Simulation summary

orthorhombic ordered Zr₀.₅Ti₀.₅Si₂ (Amm2) by DFT (PBEsol) -> unit-cell parameter a 3.609 Å, b-axis lattice constant 3.596 Å, unit-cell edge length c 14.02 Å, theoretical density 4.590 g/cm³, average distance from each atom to its closest neighbor 2.529 Å, closest atom–atom distance 2.404 Å
monoclinic ordered Ge₀.₂Sn₀.₈ (C2/m), arsenic dopant on a tin site (As_Sn) (site 3 of 4), 1 in 24 by DFT (PBEsol) -> unit-cell parameter a 7.793 Å, b-axis lattice constant 4.490 Å, unit-cell edge length c 18.59 Å, mean dopant–neighbour distance over the 4 closest atoms 2.710 Å, volume change per atom -0.610 %
hexagonal AlRu₃YSi (P6̄m2), lutetium dopant on an yttrium site (Lu_Y), 1 in 6 by DFT (PBEsol) -> unit-cell parameter a 5.470 Å, unit-cell edge length c 3.727 Å, mean dopant–neighbour distance over the 20 closest atoms 3.291 Å, volume change per atom -0.242 %
HfSTe (P-6m2), Sb substituting for S, 1 in 8 by PBE+D3(BJ) -> unit-cell parameter a 3.707 Å, unit-cell edge length c 12.73 Å, mean dopant–neighbour distance over the 3 closest atoms 2.854 Å, volume change per atom 3.176 %
tetragonal CuAu₃ (P4/mmm), cadmium dopant on a copper site (Cd_Cu), 1 in 8 by DFT (PBEsol) -> unit-cell parameter a 2.867 Å, unit-cell edge length c 7.706 Å, mean dopant–neighbour distance over the 12 closest atoms 2.796 Å, volume change per atom 1.690 %
monoclinic Ti₂HfN₃ (P2/m), sulfur dopant on a nitrogen site (S_N) (site 4 of 4), 1 in 12 by DFT (PBE) -> unit-cell parameter a 5.408 Å, b-axis lattice constant 3.147 Å, unit-cell edge length c 7.669 Å, mean dopant–neighbour distance over the 6 closest atoms 2.385 Å, volume change per atom 4.590 %
rhombohedral ordered GaP₀.₅As₀.₂₅Sb₀.₂₅ (R3m), silicon dopant on an arsenic site (Si_As), 1 in 4 by DFT (PBEsol) -> unit-cell parameter a 3.976 Å, unit-cell edge length c 39.56 Å, mean dopant–neighbour distance over the 4 closest atoms 2.356 Å, volume change per atom -0.812 %
tetragonal Ga₄Ti₂Y (I4/mmm) by r2SCAN meta-GGA -> unit-cell parameter a 6.715 Å, unit-cell edge length c 5.453 Å [expt.: a = 6.712, c = 5.484 Å (diffraction)]
chalcopyrite Ga2PAs (I-42d) by DFT (PBEsol) -> unit-cell parameter a 5.548 Å, unit-cell edge length c 11.09 Å, theoretical density 4.777 g/cm³, average distance from each atom to its closest neighbor 2.382 Å, closest atom–atom distance 2.362 Å
hexagonal Al₅W (P6₃22), silicon dopant on an aluminum site (Si_Al) (site 2 of 3), 1 in 30 by DFT (PBE) -> unit-cell parameter a 4.905 Å, unit-cell edge length c 8.863 Å, mean dopant–neighbour distance over the 12 closest atoms 2.774 Å, volume change per atom -0.499 %
hexagonal V₃Ta₂Si (P6₃/mmc) by DFT (PBEsol) -> unit-cell parameter a 4.874 Å, unit-cell edge length c 8.325 Å, theoretical density 10.52 g/cm³, average distance from each atom to its closest neighbor 2.564 Å, closest atom–atom distance 2.377 Å
β-carborundum by DFT (PBE) -> unit-cell parameter a 4.378 Å, theoretical density 3.174 g/cm³, average distance from each atom to its closest neighbor 1.896 Å, mean C–neighbor distance (4 nearest neighbors) 1.896 Å [expt.: a = 4.36 Å (3C, 298 K), density 3.2 g/cm³ (β, powder)]
MnMgO₃ ilmenite, tin dopant on a magnesium site (Sn_Mg), 1 in 8 by r2SCAN meta-GGA -> unit-cell parameter a 4.988 Å, unit-cell edge length c 13.75 Å, mean dopant–neighbour distance over the 6 closest atoms 2.067 Å, volume change per atom 2.794 %
W2SSe3 (Pmn21) by PBE+D3(BJ) -> unit-cell parameter a 3.245 Å, b-axis lattice constant 12.66 Å, unit-cell edge length c 5.615 Å
L12 AuAg3 (Pm-3m), Zn substituting for Au, 1 in 8 by r2SCAN meta-GGA -> unit-cell parameter a 4.103 Å, mean dopant–neighbour distance over the 12 closest atoms 2.875 Å, volume change per atom -0.474 %
rhombohedral Li₂Si (R3̄m), silver dopant on a lithium site (Ag_Li) (13-fold site), 25% Ag by r2SCAN meta-GGA -> unit-cell parameter a 4.345 Å, unit-cell edge length c 18.48 Å, mean dopant–neighbour distance over the 13 closest atoms 2.852 Å, volume change per atom 0.687 %
C15 V₂Hf (Fd3̄m), tungsten dopant on a hafnium site (W_Hf), 12.5% W by r2SCAN meta-GGA -> unit-cell parameter a 7.248 Å, mean dopant–neighbour distance over the 16 closest atoms 2.979 Å, volume change per atom -1.763 %
A15 niobium stannide (Pm3̄n) by r2SCAN meta-GGA -> unit-cell parameter a 5.302 Å [expt.: a = 5.289 Å]
ScInAl2N4 (Pm) by DFT (PBE) -> unit-cell parameter a 5.439 Å, b-axis lattice constant 3.322 Å, unit-cell edge length c 5.706 Å
triclinic Al₄Ni₃ (P1̄) by DFT (PBE) -> unit-cell parameter a 3.883 Å, b-axis lattice constant 4.787 Å, unit-cell edge length c 6.042 Å
trigonal MoTaS₄ (P3̄m1), bismuth dopant on a sulfur site (Bi_S) (site 1 of 4), 1 in 24 by PBE+D3(BJ) -> unit-cell parameter a 3.207 Å, unit-cell edge length c 24.49 Å, mean dopant–neighbour distance over the 3 closest atoms 3.008 Å, volume change per atom 0.782 %
tetragonal ordered Al₀.₇₅In₀.₂₅ (I4/mmm), lead dopant on an indium site (Pb_In), 1 in 9 by DFT (PBEsol) -> unit-cell parameter a 4.266 Å, unit-cell edge length c 8.273 Å, mean dopant–neighbour distance over the 12 closest atoms 3.046 Å, volume change per atom 1.139 %
ordered Sc₀.₅In₀.₅N, film, in (112̄0) orientation,, about 8 Å thick ({110} on the underlying cubic axes) by DFT (PBEsol) -> unit-cell parameter a 5.519 Å, b-axis lattice constant 5.632 Å, average distance from each atom to its closest neighbor 2.171 Å, vertical distance between the top and bottom atoms 6.429 Å
orthorhombic Ga₄As₃Bi (Pmm2) by DFT (PBEsol) -> unit-cell parameter a 4.111 Å, b-axis lattice constant 8.244 Å, unit-cell edge length c 5.829 Å